First-principles data

As measured, undoped GeO2 (rutile, P42/mnm) has a band gap of 4.68 eV. DFT (r2SCAN) gives Be incorporated on the Ge sublattice (BeGe) in rutile germanium dioxide (P4<sub>2</sub>/mnm, #136) (1 in every 8 substituted) (remark: doubtful: the moment doesn't fit the electron count, so bands are partly filled on this k-mesh) a computed widest gap near the Fermi level of 2.713 eV and a computed gap between filled and empty levels of 0.000 eV. PBEsol+D3 gives anticotunnite lithium oxide (010) (thickness t = 6.2 Å) a computed smallest direct gap of 2.595 eV. DFT (r2SCAN) gives B<sub>4</sub>FeTa (11-20) (P6/mmm, #191) (thickness t = 4.6 Å) (remark: doubtful: the cells may be in different spin or electronic states, so their differences needn't come from the stated change) a surface energy of 2.47 J/m2. r2SCAN+D4 gives Cu<sub>2</sub>S<sub>3</sub>Si (110) (Cmc2<sub>1</sub>, #36) (thickness t = 5.4 Å) an ionization potential of 5.50 eV. hybrid DFT (HSE06) predicts that Cu<sub>3</sub>In (0001) (P6<sub>3</sub>/mmc, #194) (thickness t = 6.4 Å) has a density of states within about 0.2 eV of the Fermi level of 0.309 states/eV per atom. DFT (r2SCAN) gives C substituting for N (site 7 of 8) in In5Ga3N8 (Pm) (1 in 16) a computed gap between filled and empty levels of 0.000 eV and a computed widest gap near the Fermi level of 0.202 eV. r2SCAN+D3(BJ) gives a neutral Al-on-Cu antisite in Pt2CuAl6 (Immm) (36-atom cell) (remark: doubtful) a density of states within about 0.4 eV of the Fermi level of 0.362 states/eV per atom. EV93 gives As incorporated on the Te sublattice (AsTe) (6-fold site) in O<sub>9</sub>Te<sub>4</sub> (R-3, #148) (1 in every 8 substituted) (remark: doubtful) a net spin moment of the cell of 0.997 μB. r2SCAN0 gives CdCu<sub>2</sub>GeS<sub>2</sub>Te<sub>2</sub> (Fmm2, #42) a computed widest gap near the Fermi level of 1.619 eV and a computed gap between filled and empty levels of 1.619 eV. As measured, bulk GaTaO4 (P2/c) has a band gap of 4.61 eV (powder, diffuse reflectance). DFT (PBEsol) gives the (110) face of gallium tantalate (GaTaO<sub>4</sub>) (C2/m, #12) (thickness t = 3.6 Å) a computed band gap of 3.59 eV. hybrid DFT (HSE06) predicts that La<sub>2</sub>PtSe (11-20) (P6<sub>3</sub>/mmc, #194) (thickness t = 6.2 Å) (remark: doubtful: this k-mesh is coarse for a metal) has an ionization potential of 2.91 eV. hybrid DFT (HSE06) gives MgSSe<sub>2</sub>Zn<sub>2</sub> (100) (I-4m2, #119) (thickness t = 4.0 Å) an electron affinity of 3.05 eV.